Compound; Symmetry; Case; Theory; Remark; Result; experiment
hexagonal boron nitride; -; biaxial ε_∥ = +2%, (0001) plane; HSE06@PBE; -; theoretical smallest direct gap 4.676 eV; BN (hexagonal (h-BN), P63/mmc): smallest direct gap 6.4 eV (film, 300 K, photocurrent spectroscopy)
PbSrTiZrO₆; F4̄3m, cubic; -; DFT (PBEsol); -; formation energy -2.90 eV/atom; -
ZnCdV₂O₇; C2, monoclinic; C2 ordering, 33% unlike pairs; DFT (r2SCAN); doubtful: it includes the strain energy of another functional's geometry; formation energy -2.20 eV/atom; -
CdZnS2; P3m1; -2.4% uniaxial strain along [1-100]; Stillinger-Weber (force field); -; "energy relative to the unstrained cell 4.381 meV/atom; uniaxial stress, positive in tension -2.568 GPa"; -
ordered GaAs₀.₈Sb₀.₂; Cm, monoclinic; -; GFN1-xTB (tight binding); -; lowest optical phonon at the zone centre (negative if imaginary) 36.87 cm⁻¹; -
SnSiTe; P4/nmm; +0.8% biaxial strain in the (001) plane; rVV10; doubtful; energy relative to the unstrained cell 0.830 meV/atom; -
thorium dioxide; Fm3̄m, cubic; [001]–[110] shear strain: +5.4%; DFT (PBEsol); -; "energy relative to the unstrained cell 10.31 meV/atom; shear stress 4.263 GPa"; -
aluminum antimonide; F4̄3m, cubic; biaxial ε_∥ = +2%, (001) plane; PET-MAD-S 1.6 (machine-learned potential); without LO-TO splitting; highest zone-center phonon 298 cm-1; unstrained AlSb (F-43m): highest zone-centre phonon 319 cm⁻¹ (infrared reststrahlen reflectivity)
w-indium nitride; -; (101̄0)-plane biaxial strain: +3%, cell clamped out of plane; DFT (PBEsol); without LO-TO splitting; highest zone-center phonon 515 cm-1; InN (F-43m): highest zone-centre phonon 457 cm⁻¹ (film, Raman scattering)
Sn3Ge3As8; R-3m; -; r²SCAN+D3(BJ)-ATM; -; volume 24.2 Å³/atom; -
molybdenum disulfide; -; two-dimensional crystal, in-plane uniaxial ε = -1.6%, ⊥ shortest lattice translation; DFT (PBE); -; theoretical smallest direct gap 1.730 eV; -
Ge₂OF₂; C2/m, monoclinic; -; r²SCAN+rVV10; -; mean distance from the Ge site to its first shell of neighbours 2.010 Å; -